Calculated properties

| crystal | symmetry | system | theory | remark | result | measured |
|---|---|---|---|---|---|---|
| hexagonal Sc3Cu3SiGe2(10-10) surface | P-62m, no. 189 | 22.2 Å slab | PET-OMAD-S (machine-learned potential) | - | surface energy γ 1.78 J m-2 | - |
| cubic BaSrZnWO6 | F-43m, no. 216 | V_Ba^0, cell size N_atoms = 40 | HSE | doubtful: the run may have ended in a false, metastable or unconverged electronic or spin state | calculated maximum bandgap in the neighbourhood of the Fermi energy 4.263 eV; calculated ε(lowest unoccupied) − ε(highest occupied) 0.000 eV; max. atomic spin moment ms 0.125 μB | undoped BaSrZnWO6 (Fm-3m): band gap = 3.5 eV (powder, 295 K, diffuse reflectance) |
| rhombohedral Na3MoO3F3 | R3, no. 146 | - | r2SCAN+D3(BJ)-ATM | - | calculated maximum bandgap in the neighbourhood of the Fermi energy 4.445 eV; calculated ε(lowest unoccupied) − ε(highest occupied) 4.445 eV | - |
| orthorhombic Rh5Si3(0 1 0) surface | Pbam, no. 55 | 5.1 Å slab | r²SCAN | - | mean density of states in a window of roughly ±0.2 eV centred on EF 0.633 states/eV per atom | - |